DFT results

Crystal & Symmetry & Case & Functional & Remark & Atomic volume [Å³ per atom] & measured \\
\hline
AlMoN2 & R-3m & - & GGA-PBEsol & - & 9 & - \\
CdNa2O4Si & C2221 & - & GGA-PBEsol & - & 14 & - \\
BiO6Pb2Ta & Fm-3m & - & PW91 & - & 16 & - \\
BaMgF2I2 & Cm & - & PET-MAD-S 1.6 (machine-learned potential) & - & 28 & - \\
Ti2C & R-3m & -0.5% biaxial strain in the (10-10) plane & MACE-MPA-0 (machine-learned potential) & - & 13 & - \\
CoCu2 & Fm-3m & - & EAM (force field) & - & 14 & - \\
CGe4PbSi4 & R3m & at 4 GPa & PBE+rVV10L & - & 20 & - \\
zinc-blende AsGa & - & +1.5% biaxial strain in the (001) plane & SevenNet-0 (machine-learned potential) & - & 24 & unstrained AsGa (F-43m): volume 22.59 Å³/atom (diffraction) \\
GeSc2SeTe3 & Imm2 & -0.8% uniaxial strain along [010] & r²SCAN & - & 28 & - \\
FeLiO4P & R-3 & +1.5% biaxial strain in the (0001) plane & PET-OMat-S (machine-learned potential) & not the ground state & 12 & unstrained FeLiO4P (Pnma): volume 10.40 Å³/atom (293 K, diffraction) \\
AsNb3P2 & C2 & -1.6% biaxial strain in the (001) plane & GGA-PBEsol & - & 16 & - \\
GaGeScSe4 & I-4m2 & - & GGA-PBEsol & - & 22 & - \\
P2Pt & P-3m1 & - & r2SCAN+D3(BJ) & - & 15 & P2Pt (Pa-3): volume 15.40 Å³/atom (diffraction) \\
O6Pb2SnZr & Cm & - & MACE-MPA-0 (machine-learned potential) & - & 15 & - \\
O6Pb2SnTi & Fm-3m & - & SevenNet-0+D3(BJ) (machine-learned potential) & - & 13 & - \\
AlIn2Sb3 & P-3m1 & - & PET-MAD-S 1.6 (machine-learned potential) & - & 27 & - \\
PtSb & F-43m & - & r²SCAN & - & 26 & PtSb (P63/mmc): volume 20.10 Å³/atom (diffraction) \\
CoGeNi3Si3 & Pm & - & SevenNet-l3i5 (machine-learned potential) & - & 12 & - \\
AgBiK2 & Cmcm & -1.5% uniaxial strain along [100] & GGA-PBE & - & 37 & unstrained AgBiK2 (C2221): volume 35.01 Å³/atom (diffraction) \\
LiTlTaP3 & Ama2 & - & GGA-PBEsol & - & 19 & - \\
Ge2Ni11Te4 & P4mm & - & rVV10 & - & 16 & - \\
Zr2S3Te & Pmn21 & -2% biaxial strain in the (010) plane & DFT-LDA & - & 23 & - \\
ordered ZnS0.5Se0.5 & P3m1 & P3m1 order with 38% unlike pairs & Stillinger-Weber (force field) & - & 21 & - \\
monoclinic ZrO2 & P21/c & +0.8% biaxial strain in the (100) plane & PET-MAD-S 1.6 (machine-learned potential) & - & 12 & unstrained ZrO2 (P21/c): volume 11.88 Å³/atom (diffraction) \\